Simulation summary

Crystal; Symmetry; Case; Method; Volume [Å³/atom]; experimental value
HgTeWO6; P-421m; -; rev-vdW-DF2; 14.5; -
IrNi4Si10; Immm; -; PET-OMat-S (machine-learned potential); 13.8; -
LaZn; Pm-3m; -; vdW-DF-C09; 24.9; volume 26.37 Å³/atom (diffraction)
RhMn3O6; P21/c; -; PBE+U; 10.8; -
CaTiSiO5; C2/c; +1.5% biaxial strain in the (100) plane; DFT (PBEsol); 11.8; unstrained CaTiSiO5 (C2/c): volume 11.49 Å³/atom (diffraction)
Ba2EuInP3; Pnma; -; PBE+U; 30.7; -
ZnSnO2; Imma; under 4 GPa pressure; DFT (PBE); 15.9; -
Mg9Tb11Ni4; Cmmm; -; DFT (PBE); 24.4; -
InGa2Al3P6; P31m; -; PBE+D3; 21.3; -
Mg2CdO3; Immm; +3% biaxial strain in the (001) plane; PET-OMat-S+D3(BJ) (machine-learned potential); 11.3; -
LiAlW2O8; P2; -1.5% biaxial strain in the (100) plane; DFT (PBE); 10.4; -
SnGeTe2; R-3m; +2.4% biaxial strain in the (0001) plane; DFT-LDA; 29.0; -
KAgO; I4/mmm; -; DFT (PBEsol); 21.6; volume 22.40 Å³/atom (diffraction)
bct In; -; -; PET-OMat-S (machine-learned potential); 27.5; volume 25.49 Å³/atom (diffraction)
B3V3N8; P-6; [1-100] axis strained uniaxially by -1.5%; DFT (PBEsol); 9.5; -
BaSm2FeS5; I4/mcm; -; DFT (PBE); 22.8; -